r²SCAN+U+rVV10 gives caesium tetrachloroferrate(III) (Pnma, #62) an energy of formation of -1.54 eV/atom.

r²SCAN+rVV10 gives BaAu₂SnS₄ (C222₁, #20) an energy of formation of -0.90 eV/atom.

r²SCAN gives iron trigallide (P4₂/mnm, #136) an energy of formation of -0.10 eV/atom. When it is measured, the formation enthalpy is -99.2 kJ/mol (powder, 298 K, direct synthesis calorimetry).

r²SCAN gives LaNb₄O₆ (P4/mmm, #123) an energy of formation of -2.64 eV/atom.

r²SCAN predicts that Ta₂MoN₂ (I4/mmm, #139) has an energy of formation of -1.02 eV/atom.

r²SCAN gives Pb₈In₁₅AlO₄₀ (Cm, #8) an energy of formation of -1.52 eV/atom.

r²SCAN predicts that MgGeF6 (R-3) has an energy of formation of -3.14 eV/atom.

r²SCAN predicts that Hf₆N₅ (C2/m, #12) has an energy of formation of -1.77 eV/atom.

HSE06 gives Ca₂TaMoO₆ (P2₁/c, #14) an energy of formation of -2.80 eV/atom.

r²SCAN predicts that Cu₁₆Ga₁₅RuSe₂₄S₈ (P1, #1) has an energy of formation of -0.57 eV/atom.

r²SCAN gives La₃B₂N₃ (P2/m, #10) an energy of formation of -1.32 eV/atom.

r²SCAN gives palladium(II) selenate (C2/c, #15) an energy of formation of -0.55 eV/atom.

r²SCAN+rVV10 gives Bi₃InTe₄ (Pm, #6) an energy of formation of -0.25 eV/atom.

r²SCAN gives ScHfSi₂ (Amm2, #38) an energy of formation of -0.85 eV/atom.

r²SCAN predicts that Ba₂₄Bi₁₅TaO₆₄ (R3m, #160) has an energy of formation of -2.00 eV/atom.

r²SCAN predicts that Cu₁₆NiFe₇Sn₈Se₃₂ (Cm, #8) has an energy of formation of -0.35 eV/atom.

r²SCAN predicts that PrNi5B2 (P4/mmm) has an energy of formation of -0.12 eV/atom.

r²SCAN+rVV10 gives La₄Sb₃O₄ (Amm2, #38) an energy of formation of -2.72 eV/atom.

r²SCAN predicts that Sr₃InCrO₆ (R3̄c, #167) has an energy of formation of -2.69 eV/atom.

r²SCANh gives ReBe₁₆Sn₁₅As₃₂ (P4̄, #81) an energy of formation of -0.23 eV/atom.

r²SCAN gives Tm₆CoBi₂ (P6̄2m, #189) an energy of formation of -0.54 eV/atom.

r²SCAN predicts that Na₇Ti₁₆O₃₂ (Pm, #6) has an energy of formation of -3.06 eV/atom.

r²SCAN predicts that BaY₇Mo₈F₄₈ (R3̄, #148) has an energy of formation of -3.44 eV/atom.

r²SCAN+U gives SrMn(SeO₃)₂ (P2₁/c, #14) an energy of formation of -1.80 eV/atom.

HSE06+D3 gives Ga₂SiTe (I4̄2d, #122) an energy of formation of -0.16 eV/atom.

r²SCAN predicts that Mg₃NF₃ (Pm3̄m, #221) has an energy of formation of -2.84 eV/atom.

r²SCAN predicts that thallium(I) metaphosphate (P4̄2₁c, #114) has an energy of formation of -1.99 eV/atom.

r²SCAN predicts that NbV₂ (Fd3̄m, #227) has an energy of formation of -0.05 eV/atom.

r²SCAN predicts that Y₂NiZn (P2₁/m, #11) has an energy of formation of -0.35 eV/atom.

r²SCAN gives Ti₃Ni₄Zn (R3̄m, #166) an energy of formation of -0.38 eV/atom.

r²SCAN+U gives Ni₁₇O₄(AsO₆)₂(AsO₄)₄ (P2/m, #10) an energy of formation of -1.37 eV/atom.

r²SCAN gives ScZr₂N₃ (Immm, #71) an energy of formation of -2.05 eV/atom.